DFT (r2SCAN) gives ABW-type LiZnPO$_{4}$·H$_{2}$O a r2SCAN-calculated gap in the absence of spin-orbit effects of 4.89 eV.
DFT (r2SCAN) predicts that scheelite-type CaCrO$_{4}$ has a r2SCAN-calculated gap in the absence of spin-orbit effects of 2.45 eV.
DFT (r2SCAN) gives Hf$_{3}$Ni$_{4}$Bi$_{2}$Sb$_{2}$ (#121) a r2SCAN-calculated gap in the absence of spin-orbit effects of 0.50 eV.
DFT (r2SCAN) gives Cs2Tl2Se3 (C2/m) a r2SCAN-calculated gap in the absence of spin-orbit effects of 0.43 eV.
DFT (r2SCAN) predicts that C$_{18}$H$_{18}$Br$_{2}$N$_{2}$ (#14) has a r2SCAN-calculated gap in the absence of spin-orbit effects of 3.39 eV.
DFT (r2SCAN) predicts that CH$_{8}$GaN (#15) has a r2SCAN-calculated gap in the absence of spin-orbit effects of 5.64 eV.
DFT (r2SCAN) predicts that 3R-MoSe$_{2}$ has a r2SCAN-calculated gap in the absence of spin-orbit effects of 1.02 eV. In experiments on MoSe2 (3-layer polytype, R3m), the optical gap is 1.51 eV (nanostructure, 2 layers, photoluminescence).
DFT (r2SCAN) gives NH4(HBr)Br (Imm2) a r2SCAN-calculated gap in the absence of spin-orbit effects of 5.13 eV.
DFT (r2SCAN) gives Sr4N2HBr (R-3m) a r2SCAN-calculated gap in the absence of spin-orbit effects of 2.27 eV.
DFT (r2SCAN) gives NaAlI$_{4}$ (#62) a r2SCAN-calculated gap in the absence of spin-orbit effects of 3.99 eV.
DFT (r2SCAN) gives C13H9AgN4O3 (No. 9) a r2SCAN-calculated gap in the absence of spin-orbit effects of 1.56 eV.
DFT (r2SCAN) gives C$_{3}$H$_{6}$AuIN$_{2}$S (#14) a r2SCAN-calculated gap in the absence of spin-orbit effects of 2.96 eV.